Task: estimate the RPBE result for the Pd$_2$Ag$_4$Au$_3$ (20$\bar{1}$) surface (Cm).
Answer: O adsorption energy (RPBE) 1.99 eV, DFT-RPBE OOH adsorption energy 4.03 eV and relative adsorption energy E$_{ad}$(O) − E$_{ad}$(OOH) at the RPBE level -2.04 eV

Task: estimate the r²SCAN result for SmRuSi (P4/nmm).
Answer: ΔE$_f$ -0.9 eV/atom

Task: estimate the r²SCAN result for AcMgSi (I4/mmm).
Answer: volume per atom 27 A^3/atom

Q: What does HSE (33% exact exchange) give for a crystal of GaN with magnesium doping of 10^15 per cm³, thermally annealed at 800 °C following 800 °C growth at anion share 1 under hydrogen at 10^0 bar (remark: hydrogen from H2 or its compound with the anion, whichever gives it the lower chemical potential)?
A: The thermal ionisation energy of the acceptor is 0.461 eV.

Task: estimate the DFT code (r2SCAN) result for SnS grown at 310 °C (anion share 1) with Na at a doping level of 10^19.08 cm⁻³ (remark: in holes, at the solubility limit).
Answer: base-10 logarithm of the doping limit per cm³ 20.12

Task: estimate the r2SCAN+rVV10 result for the (100) surface of AcIr3B (Pm-3m) (another cut).
Answer: γ$_{surf}$ 2.1 J/m²

Task: estimate the DFT code (PBEsol) result for BN: monolayer hexagonal BN with 2 N removed, structure debe3f.
Answer: energy relative to the initial configuration -1.61 eV

Q: What does r²SCAN give for the IrPtSi$_3$ (301) surface (Pnma)?
A: The γ$_{surf}$ is 1.7 J/m².

Q: What does r²SCAN give for BaZrGe$_3$O$_9$ (P$\bar{6}$c2)?
A: The theoretical lowest direct bandgap is 4.56 eV.

Task: estimate the r²SCAN result for CoNi$_2$Ga$_3$ (P$\bar{3}$m1).
Answer: volume per atom 12 A^3/atom

Task: estimate the r²SCAN result for LaYAl$_2$O$_6$ (R32).
Answer: ΔE$_f$ -3.6 eV/atom

Task: estimate the r²SCAN result for Gd$_2$(CN$_2$)$_3$ (C2/m).
Answer: theoretical E$_{gap}$ 2.8 eV

Task: estimate the r²SCAN result for GaO(OH) (P2$_1$2$_1$2$_1$).
Answer: volume per atom 8 A^3/atom
Experiment gives GaO(OH) (Pnma) a volume of 8.21 Å³/atom (303 K, diffraction).

Task: estimate the VASP (PBE) result for 1.5 µm of Al3InAsP3, doped to 1e15 cm⁻³.
Answer: V$_{BR}$ 81.2 V and electron drift velocity at breakdown 0.667 10⁷ cm/s

Q: What does PBEsol give for a 1.5 µm Ga$_4$As$_3$P film with a doping density of 1 × 10^15 cm^-3?
A: The energy relative to the constituent binaries is 6.2 meV/atom.

Q: What does PBE give for the BaAu (010) surface (Cmcm)?
A: The work function Φ is 2.1 eV.

Task: estimate the r²SCAN result for PtInSi (R-3m).
Answer: signed distance to the hull of all other phases (positive above) 31 meV/atom

Task: estimate the r2SCAN+rVV10 result for K$_2$C$_2$ (Immm).
Answer: volume per atom 26 A^3/atom
As measured, K2C2 (C2/m) has a volume of 32.07 Å³/atom (diffraction).

Q: What does VASP (PBEsol, Makov-Payne) give for fourfold vacancy beside Nb and Mg in polar HfO2 at Δμ(O) = −4 eV?
A: The trap depth of the first electron is 1.75 eV and the correlation energy (U) is 0.478 eV.

Q: What does r²SCAN give for Ba$_2$FeNbO$_6$ (Fm$\bar{3}$m)?
A: The magnetization M is 0.0 Bohr magnetons per atom.

Task: estimate the r²SCAN result for corundum Ir$_2$O$_3$.
Answer: bulk elastic modulus 266 GPa

Task: estimate the r²SCAN result for Li$_5$O$_2$Cl (Imm2).
Answer: theoretical lowest direct bandgap 5.32 eV

Task: estimate the PBE result for TlS (Fm-3m).
Answer: magnetization M 0.0 Bohr magnetons per atom

Q: What does PET-MAD, on structures that it relaxed and DFT didn't give for the LaNi$_2$AsN (010) surface (Cmcm) (remark: on the La side of (010), nearest to N)?
A: The dissociative adsorption barrier of gas-phase H$_2$ (MLIP, on MLIP-relaxed structures) is 0.10 eV and the transition-state energy E$_{TS}$ for dissociative adsorption of H$_2$ (ML force field for both relaxation and energies) is 0.10 eV.

Task: estimate the r2SCAN+rVV10 result for AlTe$_2$ (R$\bar{3}$m).
Answer: theoretical E$_{gap}$ 0.0 eV

Q: What does r²SCAN give for CaNd$_8$S$_9$F$_8$ (I4/mmm) (remark: 4f moments left out)?
A: The magnetization M is 0.0 Bohr magnetons per atom.

Q: What does r²SCAN give for NaAs2F7 (C2)?
A: The magnetization M is 0.0 Bohr magnetons per atom.

Task: estimate the PBE result for the (112) surface of Zr2PdH2 (I4/mmm).
Answer: γ$_{surf}$ 1.6 J/m²

Task: estimate the DFT code (PBEsol) result for MoS2: monolayer MoS2 with 1 Mo, 1 O and 2 H added, structure 1a5fab.
Answer: energy relative to the initial configuration -0.87 eV

Task: estimate the DFT code (PBEsol) result for Cu: the Cu(100) surface with 1 O and 1 H added, structure 9de857.
Answer: energy relative to the initial configuration -0.80 eV

Q: What does r²SCAN give for BaPrFe2Si6 (P4mm) (no spin)?
A: The ΔE$_f$ is -0.2 eV/atom.

Q: What does PBE give for the +0.5% strained F-Si(NH)-NH-Si-F surface dimer?
A: The ΔE(strain + steric) is 0.65 eV per dimer and the ionisation energy is 5.15 eV.